Calculated properties

| Formula | Space group | Case | Method | Remark | Result | lab value |
|---|---|---|---|---|---|---|
| Bi$_{3}$S$_{2}$SbSe$_{4}$ | Cm | - | rev-vdW-DF2 | - | atomic volume 27.5 A^3/atom | - |
| ordered PbSe$_{0.5}$Te$_{0.5}$ | R$\bar{3}$m | Al$_\text{Pb}$, sublattice concentration 1/14 | BLYP | - | calculated maximum gap around the Fermi energy 0.890 eV; calculated energy gap between occupied and unoccupied states 0.000 eV | undoped PbSe0.5Te0.5 (alloy, Fm-3m): band gap 0.3 eV (300 K, optical gap) |
| CdCl2-type NiI2 | R-3m | sheet, 1 layer | LDA | not the ground state | ionization potential 5.25 eV | - |
| Cu$_{3}$S$_{4}$ | Fd$\bar{3}$m | - | LDA | - | calculated VBM–CBM gap 0.00 eV | - |